Ga3As2Sb [No. 44]; DFT-LDA (remark: doubtful: it includes the strain energy of another functional's geometry); enthalpy of formation: -0.2 eV/atom
Sn3N4 [No. 159], carbon dopant on a nitrogen site (CN) (site 4 of 4), 1 of 16 replaced; r2SCAN meta-GGA; ΔE_sub: 2.7 eV
ScGeBiTe4 [No. 160], 2D form, 1L; DFT-LDA (remark: doubtful); ionization energy: 5.8 eV
3R-MoSe2, sulfur dopant on a selenium site (SSe) (site 2 of 2), 1 of 24 replaced; HSE06@PBE; computed maximum gap around the Fermi energy: 1.297 eV; computed energy gap between occupied and unoccupied states: 1.297 eV [experimental value: MoSe2 (R3m): optical gap = 1.54 eV (nanostructure, 1 layer, photoluminescence)]
MnCo [No. 221]; r2SCAN meta-GGA; N(E) within ~0.2 eV of EF: 0.745 states/eV per atom; Fermi velocity averaged over the Fermi surface: 3.485 10⁵ m/s; near-EF spin polarization: 84.89 %; highest spin magnetic moment among all atomic sites: 3.030 μ_B
ordered PtGe0.5Si0.5 [No. 6], indium dopant on a germanium site (InGe) (site 4 of 4), 1 of 8 replaced; r2SCAN meta-GGA (remark: doubtful: the average over energy may be far from the value at the Fermi level itself, and can even change the other way); N(E) within ~0.4 eV of EF: 0.235 states/eV per atom
Cd3In [R-3m], (10-10) surface, 4.8 Å film; r2SCAN meta-GGA; WF: 3.9 eV
InGa5As6 [P1], neutral Ga vacancy (site 4 of 5), 24-atom cell, from the pure elements; r2SCAN meta-GGA; energy of formation: 3.5 eV
half-Heusler ScAuSn, (110) facet, 6.9 Å thick film; DFT-LDA; WF: 4.3 eV
ε-Ti2N [No. 136], (001) facet, 4.5 Å thick film; GGA-PBEsol; E_surf: 2.9 J m-2
CuNi2O4 [No. 227]; CHGNet 0.3.0 (machine-learned potential); ΔH_mix relative to Ni3O4 (Fd-3m) and Cu3O4 (Fd-3m): -15.92 meV per atom
orthorhombic NiGe, (001) facet, 8.6 Å thick film; r2SCAN meta-GGA (remark: doubtful); N(E) within ~0.2 eV of EF: 0.439 states/eV per atom
B1 InN, neutral carbon interstitial defect (C_i), 32-atom host supercell; GGA-PBE; N(E) within ~0.4 eV of EF: 0.128 states/eV per atom
AgCuAu2Sn2 [No. 71], (100) facet, 8.1 Å thick film; GGA-PBE; N(E) within ~0.2 eV of EF: 0.317 states/eV per atom
MnFeCo [I4mm]; MEAM (force field); volume per atom: 12 Å³ per atom
Fe, (110) slab, roughly 14 Å in thickness, outermost Fe sites occupied by Cu; DFT-LDA; net magnetic moment μ: 1.5 μ_B/atom
Ag2CoSn [No. 216], (110) facet, 9.0 Å thick film; GGA-PBEsol; N(E) within ~0.2 eV of EF: 1.032 states/eV per atom; near-EF spin polarization: -53.30 %; highest spin magnetic moment among all atomic sites: 1.119 μ_B
Mn2IrCoGe2 [No. 187], (11-20) facet, 4.1 Å thick film; GGA-PBEsol; net magnetic moment μ: 1.2 μ_B/atom
epsilon-InSe [P-6m2], Bi substituting for Se (site 2 of 2), 1 in 16; PBE+D3(BJ); ΔE_sub: 2.0 eV
MgCdZnTe3 [No. 156], (11-20) facet, 4.5 Å thick film; PBE+D3; computed bandgap energy: 2.3 eV
ordered WS1.5Te0.5 [No. 160], gallium dopant on a tungsten site (GaW) (next to 3 S and 3 Te), 1 of 8 replaced; GGA-PBE (remark: doubtful); net μ_spin per cell: 0.452 μ_B; highest spin magnetic moment among all atomic sites: 0.258 μ_B
Cs3BiSbBr9 [No. 156]; GGA-PBEsol; mass per unit volume: 4.594 g/cc; average nearest-neighbor distance: 3.004 Å; lattice parameter along the a axis: 7.887 Å; c-axis length: 9.721 Å; average distance between Bi and its 6 nearest neighbours: 2.841 Å; average distance between Sb and its 6 nearest neighbours: 2.788 Å
TaSnS4 [No. 10], 2D form, 1L; DFT-LDA; N(E) within ~0.2 eV of EF: 0.426 states/eV per atom
layered LiCoO2 [R-3m], (11-20) surface, 8.4 Å film; GGA-PBEsol; average nearest-neighbor distance: 1.894 Å; height difference between the highest and lowest nuclei in the film: 6.886 Å; shortest interatomic distance: 1.843 Å
Heusler LuCu2In [No. 225], (110) facet, 7.0 Å thick film; GGA-PBE; WF: 3.9 eV
Rb2SnI6 [No. 225]; BLYP; computed bandgap energy: 0.2 eV
beta-AlH3; AM05; volume per atom: 12 Å³ per atom [experimental value: AlH3 (Pnnm): volume = 9.52 Å³/atom (293 K, diffraction)]
TiGeO4 [No. 65], neutral missing germanium atom (VGe), 24-atom host supercell; DFT-LDA; net μ_spin per cell: 4 μ_B; highest spin magnetic moment among all atomic sites: 1.040 μ_B
EuGe2-type CaSi2, (11-20) facet, 5.8 Å thick film; GGA-PBEsol; E_surf: 0.9 J m-2
B3 AlSb, (110) facet, 19.6 Å thick film; PET-OMat-S (machine-learned potential); E_surf: 0.5 J m-2
TaSiC2 [No. 186], boron dopant on a silicon site (BSi), 1 of 8 replaced; DFT-LDA; N(E) within ~0.4 eV of EF: 0.333 states/eV per atom
Ti2ZrCN2 [I4mm], S substituting for N (next to 2 Ti and 4 Zr), 1 in 10; DFT-LDA; N(E) within ~0.4 eV of EF: 0.332 states/eV per atom